DFT results

Calculations on ordered ZnTe₀.₅Se₀.₅ (space group P4̄m2, tetragonal) with r²SCAN+rVV10 yield a gap slope with pressure of 44.5 meV/GPa, a calculated gap slope with log volume of -2.63 eV, a calculated least direct gap slope with log volume of -2.63 eV and a hydrostatic bulk modulus of 59.2 GPa. As measured, ZnTe0.5Se0.5 (alloy, F-43m) has a pressure slope of the gap of 76 meV/GPa.

Calculations on ordered In₀.₅Ga₀.₅F₃ (space group R3̄, rhombohedral) with r²SCAN yield a gap slope with pressure of 44.8 meV/GPa, a calculated gap slope with log volume of -1.13 eV, a calculated least direct gap slope with log volume of -1.90 eV and a hydrostatic bulk modulus of 25.2 GPa.

With r²SCAN, we obtain for Ag2CdGeS4 (space group Pna21) a gap slope with pressure of 40.0 meV/GPa, a calculated gap slope with log volume of -2.33 eV, a calculated least direct gap slope with log volume of -2.33 eV and a hydrostatic bulk modulus of 58.3 GPa.

With r²SCAN, we obtain for BaLa2IrO6(O2) (space group P2/m) a gap slope with pressure of -12.6 meV/GPa, a calculated gap slope with log volume of 1.50 eV, a calculated least direct gap slope with log volume of 1.52 eV, a log moment slope with log volume of 0.26 and a hydrostatic bulk modulus of 120 GPa.

Calculations on SbPO4 (space group P21/m) with r²SCAN+rVV10 yield a gap slope with pressure of -8.3 meV/GPa, a calculated gap slope with log volume of 0.33 eV, a calculated least direct gap slope with log volume of 1.08 eV and a hydrostatic bulk modulus of 39.9 GPa. When it is measured, the bulk modulus is 36 GPa (monoclinic layered, 300 K, high-pressure powder XRD).

Calculations on Cs₂F₆KMn (space group I4/mmm, tetragonal) with r²SCAN+U yield a gap slope with pressure of -18.4 meV/GPa, a calculated gap slope with log volume of 0.72 eV, a calculated least direct gap slope with log volume of 0.57 eV, a log moment slope with log volume of 0.04 and a hydrostatic bulk modulus of 39.1 GPa.

With r²SCAN, we obtain for Bi6MgNb3O18 (space group P1) a gap slope with pressure of -50.4 meV/GPa, a calculated gap slope with log volume of 3.52 eV, a calculated least direct gap slope with log volume of 2.62 eV and a hydrostatic bulk modulus of 69.8 GPa.

With r²SCAN, we obtain for LaMgO₆SrTa (space group F4̄3m, cubic) a gap slope with pressure of 26.1 meV/GPa, a calculated gap slope with log volume of -4.19 eV, a calculated least direct gap slope with log volume of -4.29 eV and a hydrostatic bulk modulus of 161 GPa.

With r²SCAN, we obtain for Er₃F₅O₂ (space group Pnma, orthorhombic) (remark: 4f levels left out) a gap slope with pressure of 44.5 meV/GPa, a calculated gap slope with log volume of -5.35 eV, a calculated least direct gap slope with log volume of -5.35 eV and a hydrostatic bulk modulus of 120 GPa.

Calculations on C12H28Br12Cu6N4Pb (space group R-3) with r²SCAN+rVV10 yield a gap slope with pressure of 26.3 meV/GPa, a calculated gap slope with log volume of -0.61 eV, a calculated least direct gap slope with log volume of -0.73 eV and a hydrostatic bulk modulus of 23.1 GPa.

Calculations on BaTe2O6 (space group Cmcm) with r²SCAN yield a gap slope with pressure of 32.3 meV/GPa, a calculated gap slope with log volume of -2.53 eV, a calculated least direct gap slope with log volume of -0.50 eV and a hydrostatic bulk modulus of 78.2 GPa. Experiment gives it a bulk modulus of 88 GPa (synchrotron X-ray diffraction in a diamond-anvil cell).

Calculations on C₅H₁₁MnNO₆ (space group Cc, monoclinic) with r²SCAN+U+rVV10 yield a gap slope with pressure of -163 meV/GPa, a calculated gap slope with log volume of 3.97 eV, a calculated least direct gap slope with log volume of 3.79 eV, a log moment slope with log volume of 0.02 and a hydrostatic bulk modulus of 24.3 GPa.

Calculations on RBBF (space group R32, rhombohedral) with r²SCAN yield a gap slope with pressure of 182 meV/GPa, a calculated gap slope with log volume of -6.18 eV, a calculated least direct gap slope with log volume of -6.32 eV and a hydrostatic bulk modulus of 33.9 GPa.

With r²SCAN, we obtain for CsRbSnZn (space group P2₁/m, monoclinic) a gap slope with pressure of -99.2 meV/GPa, a calculated gap slope with log volume of 1.33 eV, a calculated least direct gap slope with log volume of 1.36 eV and a hydrostatic bulk modulus of 13.4 GPa.

With r²SCAN+U+rVV10, we obtain for CdCl2-type NiI2 (space group R-3m) a gap slope with pressure of -52.7 meV/GPa, a calculated gap slope with log volume of 1.08 eV, a calculated least direct gap slope with log volume of 0.25 eV, a log moment slope with log volume of 0.10 and a hydrostatic bulk modulus of 20.5 GPa. Experiment gives it a pressure slope of the gap of -62 meV/GPa (single crystal, 298 K, charge-transfer gap, linear fit under pressure, near-IR absorption edge) and a bulk modulus of 27.7 GPa.

With r²SCAN+rVV10, we obtain for zirconyl fluoride (space group Pca2₁, orthorhombic) a gap slope with pressure of 14.4 meV/GPa, a calculated gap slope with log volume of -0.65 eV, a calculated least direct gap slope with log volume of -2.33 eV and a hydrostatic bulk modulus of 45.0 GPa.

Calculations on F₂HfO₆P₂ (space group P3̄m1, trigonal) with r²SCAN+rVV10 yield a gap slope with pressure of -33.6 meV/GPa, a calculated gap slope with log volume of 0.59 eV, a calculated least direct gap slope with log volume of 0.59 eV and a hydrostatic bulk modulus of 17.6 GPa.

With r²SCAN, we obtain for Cu₂F₆In (space group Pnnm, orthorhombic) a gap slope with pressure of -0.9 meV/GPa, a calculated gap slope with log volume of 0.03 eV, a calculated least direct gap slope with log volume of 0.29 eV, a log moment slope with log volume of 0.05 and a hydrostatic bulk modulus of 29.1 GPa.

Calculations on BaPdV2O8 (space group P-3) with r²SCAN yield a gap slope with pressure of 19.7 meV/GPa, a calculated gap slope with log volume of -0.86 eV, a calculated least direct gap slope with log volume of -0.80 eV and a hydrostatic bulk modulus of 43.5 GPa.

Calculations on titanite-type CaO₅Si₂ (space group C2/c, monoclinic) with r²SCAN yield a gap slope with pressure of 56.5 meV/GPa, a calculated gap slope with log volume of -9.88 eV, a calculated least direct gap slope with log volume of -9.20 eV and a hydrostatic bulk modulus of 175 GPa. As measured, it has a bulk modulus of 178.2 GPa (titanite structure, A2/a, isothermal, high-pressure phase, K' fixed at 4, high-pressure X-ray diffraction).

Calculations on MoNb₃O₂₄P₆ (space group R3, rhombohedral) with r²SCAN+U yield a gap slope with pressure of 19.0 meV/GPa, a calculated gap slope with log volume of -1.16 eV, a calculated least direct gap slope with log volume of -1.12 eV, a log moment slope with log volume of -0.01 and a hydrostatic bulk modulus of 61.1 GPa.

Calculations on AgO₁₁P₃V₂ (space group C2/c, monoclinic) with r²SCAN+U yield a gap slope with pressure of -0.9 meV/GPa, a calculated gap slope with log volume of 0.10 eV, a calculated least direct gap slope with log volume of 0.10 eV, a log moment slope with log volume of 0.09 and a hydrostatic bulk modulus of 105 GPa.

With r²SCAN, we obtain for Mg₂P₂Sr (space group P3̄m1, trigonal) a gap slope with pressure of -13.0 meV/GPa, a calculated gap slope with log volume of 0.76 eV, a calculated least direct gap slope with log volume of 0.15 eV and a hydrostatic bulk modulus of 58.2 GPa.

Calculations on CsKAgSb (space group P21/m) with r²SCAN+rVV10 yield a gap slope with pressure of 5.5 meV/GPa, a calculated gap slope with log volume of -0.11 eV, a calculated least direct gap slope with log volume of 0.45 eV and a hydrostatic bulk modulus of 19.6 GPa.